Si: the Si(001) surface with 1 Cl, 1 P and 4 H added, structure b8e4c5 by r²SCAN => energy from the start -5.27 eV
BaCuSi in P6_3/mmc, #194 by r²SCAN => formation energy -0.3 eV per atom
CaSmSi2 in Pmmn, #59 by r²SCAN => formation energy -0.7 eV per atom
UNi5 in P6/mmm, #191, spin-restricted by r²SCAN => theoretical band gap 0.0 eV
tin monoxide (SnO) in P2_13, #198 by r²SCAN => volume 18 Å³ per atom; vs lab value: SnO (P4/nmm): volume = 17.48 Å³/atom (diffraction)
GaAs containing 1.2×10¹⁴ Ge atoms/cm³ and strained by +0.44% by effective-mass theory with HSE06 parameters and dopant level, in ionisation statistics => freeze-out temperature 45.8 K
LuZrTe in P4/nmm, #129 by r2SCAN+rVV10 => density 9.21 g/cm³, energy above competing phases 30 meV/atom, cohesive energy 5.21 eV/atom, states at Fermi level 0.51 per eV per atom
BaCu2Ga in R-3m, #166 by GGA-PBE => density 6.02 g/cm³, energy above competing phases -24 meV/atom, cohesive energy 3.12 eV/atom, states at Fermi level 0.49 per eV per atom
SmTaO4 in C2/c by r²SCAN => formation energy -3.5 eV per atom
CaZn2P2 in P-3m1, #164 by HSE => theoretical band gap 1.5 eV
LiTi2Os3Si3 in Amm2 by GGA-PBEsol => density 10.28 g/cm³, states at Fermi level 0.31 per eV per atom
rock-salt YS in Fm-3m by r2SCAN+rVV10 => magnetic moment 0.0 μB per atom
Nb3Ru in P4/mmm by r²SCAN => volume 17 Å³ per atom
Co2CuGe(0001) in P-3m1, #164 by RPBE => adsorption energy of C by RPBE 4.59 eV, adsorption energy of CH3 by RPBE 1.09 eV, adsorption energy of C less that of CH3 by RPBE 3.51 eV
K6Gd4O9 in P2/m, #10 by r²SCAN => energy above competing phases 41 meV/atom
Cu–0.15% Y with a grain size of 120 nm and Σ5(310) grain boundaries by PBE segregation energy in McLean's isotherm => solute left in the grains 0.054 at%
TaReSi3 in P4/nmm, #129 by r²SCAN => volume 14 Å³ per atom
La2C2O in P4/nmm, #129 by r2SCAN+rVV10 => surface energy of the lowest termination of the easiest face 0.68 J/m², work function of the lowest termination of the easiest face 2.78 eV
AlGa3P4 with a thickness of 2.5 µm and a doping concentration of 8 × 10¹⁵ cm⁻³ by band-to-band tunnelling in the simulated diode, from HSE06-matched PBE bands (remark: an upper limit) => log10 of the tunnelling current at breakdown -20 A/cm²
lead chromate (PbCrO4) in I4_1/a, #88, (001) slab by HSE06, with the vacuum from r2SCAN+rVV10 => ionisation energy by HSE06 7.62 eV, electron affinity by HSE06 5.06 eV
cadmium-doped GaP (dopant concentration 5×10¹⁶/cm³, strain +0.39%) by effective-mass theory with HSE06 parameters and dopant level => binding energy 63.7 meV, rms radius 1.89 nm
lutetium oxyfluoride (LuOF) in R-3m, #166, (0001) slab by r2SCAN+rVV10 => ionization energy 7.2 eV
PdPtIn in C2/m, #12 by r²SCAN => bulk modulus 169 GPa
LiZnAlF6 in Cmmm by HSE => theoretical least direct gap 8.28 eV
SrMo2As2 in I4/mmm, #139 by r²SCAN => magnetic moment 0.0 μB per atom
YBe2 in P6/mmm, #191 by r²SCAN => volume 17 Å³ per atom
TlBiCl6(130) in C2/m, #12 by vdW-DF3-opt2 => surface energy 0.2 J/m²
vacancy-ordered double perovskite cesium hexabromostannate by r²SCAN => theoretical band gap 1.8 eV
YNpMg2Ni8 in R3m, #160 by r²SCAN => formation energy -0.3 eV per atom
cubic double perovskite Ba2BiTaO6 by r²SCAN => theoretical band gap 3.0 eV; vs lab value: Ba2BiTaO6 (R-3): band gap = 3.2 eV (film, 40 nm, optical absorption)
Sb(PO4)F2 in P4/n, #85 by r²SCAN => density 3.25 g/cm³, cohesive energy 4.53 eV/atom
TiPt in Cmcm, (010) surface by GGA-PBE => surface energy 1.6 J/m²